Calculated properties

According to HSE06, Ir2RhAl3 in Cmmm (-2% biaxial strain in the (001) plane) has a computed band gap of 0.00 eV.
At the LC-ωPBE+SOC level, TlAsS2 in R3m, No. 160 shows a computed band gap of 5.19 eV. When TlAsS2 (lorandite, P21/c) is measured, the band gap is 2.25 eV (single crystal, polarized optical spectroscopy).
At the PBEsol+D3(BJ) level, SbPS in P1 shows a computed band gap of 0.87 eV.
At the AM05 level, Mn2Ga2Ge (manganese gallium germanide) in P-3m1, No. 164 shows a computed band gap of 0.00 eV.
At the HSE06 level, Cs2LiAg3F6 (cesium lithium silver fluoride) in C2, No. 5 shows a computed band gap of 3.23 eV.
According to HSE06, LaRu2In2C (lanthanum ruthenium indium carbide) in P4/mmm, No. 123 has a computed band gap of 0.00 eV.
At the r²SCAN level, intermetallic TiRh2Li in P4/mmm, No. 123 shows a computed band gap of 0.00 eV.
At the HSE06 level, TiSi4C5 in I-4 shows a computed band gap of 2.69 eV.
According to r2SCAN0, Rb2MnCl5Br in I4mm has a computed band gap of 2.32 eV.
At the LAK level, Bi2Ba3O5Se in P4/mmm, No. 123 (in the unit cell of Ba3In2O5Se) shows a computed band gap of 0.27 eV.
At the B3LYP level, NiAs-type BaO in P63/mmc (+2.4% uniaxial strain along [1-100]) shows a computed band gap of 4.19 eV. Experimentally, unstrained BaO (Fm-3m) has a band gap of 4.2 eV (single crystal).
At the B1WC level, 3R-MoS2 in R3m, No. 160 (biaxially strained by -1.6% in the (0001) plane) shows a computed band gap of 1.71 eV.
According to HSE06, face-centered cubic Ag has a computed band gap of 0.00 eV. In experiments on Ag (Fm-3m), the band gap is 0 eV (a metal, no gap).
At the rev-vdW-DF2 level, GeH3Cl in Cmc21 (at 4.5 GPa) shows a computed band gap of 4.26 eV.
According to HSE06, intermetallic V5Co in Cmmm, No. 65 has a computed band gap of 0.00 eV.
According to TASK, BiGa2SbO8 in Cmmm, No. 65 has a computed band gap of 0.98 eV.
According to HSE06, anatase-type ZrO2 in I41/amd (+2.4% biaxial strain in the (110) plane, other dimensions held) has a computed band gap of 5.44 eV. Measurements on unstrained ZrO2 (phase not stated) find a band gap of 5.83 eV.
At the HSE06 level, InAl4N5 in I-4m2 shows a computed band gap of 3.49 eV. Experimentally, Al0.8In0.2N (alloy, P63mc) has a band gap of 4.44 eV (film, in the basal plane, 300 K, spectroscopic ellipsometry).
According to HSE06+D3(BJ), ordered Sn0.75Si0.25STe in P1, No. 1 has a computed band gap of 1.59 eV.
According to optB88-vdW, tetragonal scheelite BiVO4 in I41/a (+3% biaxial strain in the (110) plane) has a computed band gap of 2.31 eV.
According to GW (G₀W₀@HSE06), VInF3 (vanadium indium fluoride) in Pm-3m, No. 221 (biaxially strained by -2% in the (111) plane) has a computed band gap of 3.05 eV.
At the CAM-B3LYP level, InAl2P2Bi in I-4m2 (on the lattice of InAl2P2Sb) shows a computed band gap of 3.99 eV.
At the PBEsol level, cubic MgRbCl3 (biaxially strained by -0.5% in the (110) plane) shows a computed band gap of 4.31 eV.
At the TPSSh level, SnSe2 in R-3m (at 1.5 GPa) shows a computed band gap of 0.65 eV. Measurements on SnSe2 (P-3m1) find a band gap of 1.0 eV (n-type).